r2SCAN meta-GGA gives the (101̄0) face of Mg₂S₃Se₃SnZn₃ (P31m) (film thickness 18.1 Å) a computed smallest direct gap of 1.656 eV.
GGA-PBEsol gives the (112̄0) face of ordered Mg₀.₅Zn₀.₅Se (P3m1) (film thickness 8.2 Å) a computed smallest direct gap of 2.398 eV.
PBE0@PBE predicts that the (100) face of OsSSn (Pmn2₁) (film thickness 6.1 Å) (remark: doubtful: the step to a band edge, which was taken from another method's bands, may not hold here) has a computed smallest direct gap of 1.224 eV.
PBE+D3 gives the (112̄0) face of AsHgK (P6₃/mmc) (film thickness 6.8 Å) a computed smallest direct gap of 0.179 eV. Experimentally, bulk AsHgK (P63/mmc) has a band gap of 0.14 eV (single crystal, thermal activation fit of resistivity).
DFT-LDA predicts that a sheet of hexagonal GaTe (P63/mmc) (4 layers) has a computed smallest direct gap of 0.944 eV. In experiments on GaTe (P63/mmc), the smallest direct gap is 1.45 eV (film, optical transmission).
HSE06 hybrid DFT predicts that ZnSiCS (R3m) has a computed smallest direct gap of 3.053 eV.
GGA-PBE predicts that the (112̄0) face of ordered Cd₀.₄Zn₀.₆S₀.₈Se₀.₂ (R3m) (film thickness 4.0 Å) has a computed smallest direct gap of 2.420 eV.
rVV10 predicts that InN₂Y (I4₁/amd) has a computed smallest direct gap of 1.226 eV.
DFT-LDA gives the (010) face of C₂Ca-II (film thickness 8.2 Å) a computed smallest direct gap of 1.956 eV.
HSE06@PBE predicts that a sheet of Bi2Te3 (R-3m) (2 layers) has a computed smallest direct gap of 0.861 eV. Experimentally, bulk Bi2Te3 (R-3m) has a smallest direct gap of 0.18 eV.
HSE06 hybrid DFT predicts that a 2D slab of ordered InSe₀.₅S₀.₅ (P3̄m1) (2L) has a computed smallest direct gap of 2.086 eV.
PBE+D3(BJ) gives the (110) face of ordered Sn₀.₅Si₀.₅O₂ (I4₁/amd) (film thickness 4.6 Å) a computed smallest direct gap of 1.739 eV.
revPBE predicts that w-BN has a computed smallest direct gap of 8.290 eV. Experiment gives BN (hexagonal layered, P63/mmc) a smallest direct gap of 6.36 eV (film, 300 K, photocurrent excitation spectroscopy).
HSE06@PBE gives the (112̄0) face of ordered Cd₀.₅Zn₀.₅S (P3m1) (film thickness 5.9 Å) a computed smallest direct gap of 3.271 eV.
HSE06@PBE gives Au₂S₄W (P4̄2m) a computed smallest direct gap of 1.695 eV.
HSE06 hybrid DFT predicts that the (11-20) surface of MgZnO2 (R3m) (6.5 Å film) has a computed smallest direct gap of 3.740 eV. In the lab, MgZnO2 (alloy, P63mc) shows a band gap of 4.5 eV (film).
HSE06 hybrid DFT gives the (110) face of half-Heusler AsCdLi (film thickness 8.9 Å) a computed smallest direct gap of 1.185 eV.
PBE+D3(BJ) predicts that the (010) surface of LiCa4GaAs4 (Cm) (8.5 Å film) has a computed smallest direct gap of 0.464 eV.
GGA-PBE predicts that the (112̄0) face of ordered Cd₀.₅Hg₀.₅Te (P3m1) (film thickness 11.5 Å) has a computed smallest direct gap of 0.978 eV.
HSE06@PBE gives the (112̄0) face of CuPt-ordered Ga₀.₅Al₀.₅As (film thickness 18.0 Å) a computed smallest direct gap of 1.793 eV.
r²SCANh gives the (010) surface of Cs2AuCuO2 (C2/m) (8.7 Å film) a computed smallest direct gap of 1.720 eV.
GGA-PBEsol gives the (112̄0) face of AgO₃Ta (R3̄c) (film thickness 5.5 Å) a computed smallest direct gap of 2.449 eV.
HSE06@PBE gives the (10-10) surface of K2ClBr (R-3m) (3.8 Å film) a computed smallest direct gap of 4.439 eV.
HSE06@PBE gives the (010) face of Ge₂N₂O (Cmc2₁) (film thickness 8.7 Å) a computed smallest direct gap of 2.954 eV.
GGA-PBE predicts that the (010) face of Ag₃Br₄Li (C2/m) (film thickness 4.1 Å) has a computed smallest direct gap of 2.680 eV.
DFT-LDA gives a 2D slab of ordered SnS₀.₂₅Se₀.₅Te₀.₂₅ (Pm) (thickness 1 layer) a computed smallest direct gap of 0.612 eV.
HSE06 hybrid DFT predicts that a 2D slab of InSbSeTe₂ (R3m) (3L) has a computed smallest direct gap of 0.935 eV.
GGA-PBE gives the (112̄0) face of ordered ZnS₀.₅Se₀.₅ (P3m1) (film thickness 5.9 Å) a computed smallest direct gap of 2.346 eV.
PBE0@PBE gives the (001) face of F₂Sr (Pnma) (film thickness 14.8 Å) a computed smallest direct gap of 8.774 eV.
PBE0@PBE predicts that the (110) surface of beta-cristobalite SiO2 (I-42d) (5.3 Å film) has a computed smallest direct gap of 6.809 eV. In experiments on bulk SiO2 (P42/mnm), the optical gap is 8.75 eV (single crystal, 290 K, optical absorption threshold).
HSE06@PBE predicts that the (100) face of O₂Sn (I4/m) (film thickness 16.2 Å) has a computed smallest direct gap of 2.362 eV. As measured, bulk O2Sn (P42/mnm) has a band gap of 3.5 eV (approximate).
HSEsol gives a 2D slab of BiSb₅Te₉ (Cm) (2L) a computed smallest direct gap of 0.740 eV.